Li2Mg4BeSe6 in No. 82; HSEsol; calculated minimum direct band gap 3.11 eV; calculated band gap with SOC 3.03 eV; calculated density 3.44 g/cm3; ΔE vs. competing phases 134 meV per atom
Dy3CuSiS7 in P63; r2SCANh (remark: 4f levels left out); calculated minimum direct band gap 2.89 eV
MgSc2GaZrN5 in No. 156; HSE; calculated minimum direct band gap 2.91 eV; calculated band gap with SOC 1.93 eV
BeB2C2 in No. 59; HSE; calculated minimum direct band gap 1.65 eV
Cs4(OCN)Cl3 in No. 107; HSE; calculated minimum direct band gap 5.59 eV
RbSc3In3(NO2)F20 in Pm; HSE; calculated minimum direct band gap 5.07 eV
potassium gold(III) chloride (KAuCl4) in No. 63; HSE; calculated minimum direct band gap 2.95 eV; calculated density 3.18 g/cm3; ΔE vs. competing phases 15 meV per atom; vs lab value: KAuCl4 (monoclinic, P21/c): density 3.75 g/cm³
Al(AsF6)F2 in No. 12; HSE; calculated minimum direct band gap 7.46 eV; calculated band gap with SOC 7.46 eV
Ni3Fe8TeO18 in No. 143; r2SCAN+U; calculated minimum direct band gap 2.31 eV
Sr3As4O12I2 in No. 147; HSE; calculated minimum direct band gap 3.90 eV
silver antimony disulfide (AgSbS2) in No. 62; HSE; calculated minimum direct band gap 1.56 eV; vs lab value: AgSbS2 (miargyrite, monoclinic, Cc): band gap 1.72 eV (powder, diffuse reflectance spectroscopy)
Ni3CoO4 in No. 139; HSE; calculated minimum direct band gap 3.99 eV; calculated density 6.73 g/cm3; ΔE vs. competing phases 13 meV per atom
Rb2PtCr2Te4 in No. 69; HSE; calculated minimum direct band gap 1.79 eV
In2SnS5 in No. 2; r2SCAN+rVV10; calculated minimum direct band gap 1.48 eV
CuGaO3 in No. 14; r²SCAN; calculated minimum direct band gap 0.77 eV
magnesia (MgO) in No. 194; r2SCAN+rVV10; calculated minimum direct band gap 5.40 eV; vs lab value: MgO (Fm-3m): band gap 7.77 eV
GaMoSbSe5 in No. 1; r2SCAN+rVV10; calculated minimum direct band gap 0.88 eV
zirconium(IV) oxynitrate (ZrO(NO3)2) in No. 2; r2SCAN+rVV10; calculated minimum direct band gap 3.35 eV
Li2MgCdHfO5 in No. 5; HSE; calculated minimum direct band gap 4.70 eV; calculated band gap with SOC 4.70 eV
NaLaTaMoO6 in P21; HSE; calculated minimum direct band gap 2.63 eV
Li2CaF4 in I422; HSE; calculated minimum direct band gap 9.91 eV
Mg3SbN in No. 194; HSE; calculated minimum direct band gap 2.14 eV; calculated band gap with SOC 1.50 eV; vs lab value: Mg3SbN (Pm-3m): smallest direct gap 1.3 eV (film, 295 K, optical absorption onset)
Ra3SrSi2O8 in No. 164; HSE; calculated minimum direct band gap 5.63 eV
Na2BaMgI6 in P21; HSE; calculated minimum direct band gap 4.06 eV; calculated band gap with SOC 3.77 eV
NiTiB6N6F6 in No. 149; HSE; calculated minimum direct band gap 1.75 eV
germanium oxide (GeO2) in No. 62; r²SCAN; calculated minimum direct band gap 3.84 eV; vs lab value: GeO2 (rutile, P42/mnm): band gap 4.6 eV
YMoO3 in Pnma; HSE; calculated minimum direct band gap 2.67 eV
Cs3MgInSn3 in No. 11; r2SCANh; calculated minimum direct band gap 1.56 eV; calculated band gap with SOC 1.52 eV; calculated density 3.98 g/cm3; ΔE vs. competing phases 32 meV per atom
ZnWN2 in No. 160; HSE; calculated minimum direct band gap 2.82 eV
MgGeO3 perovskite in Pnma; HSE; calculated minimum direct band gap 4.94 eV; vs lab value: MgGeO3 (Pbca): optical gap 5.68 eV (polycrystal, 295 K, diffuse reflectance)
Cr2Ge3O9 in No. 15; HSE; calculated minimum direct band gap 4.35 eV; calculated band gap with SOC 4.35 eV
GdBiO3 in No. 185; HSE; calculated minimum direct band gap 3.13 eV; vs lab value: GdBiO3 (fluorite-type cubic, Fm-3m): band gap 2.25 eV (powder, UV-Vis diffuse reflectance)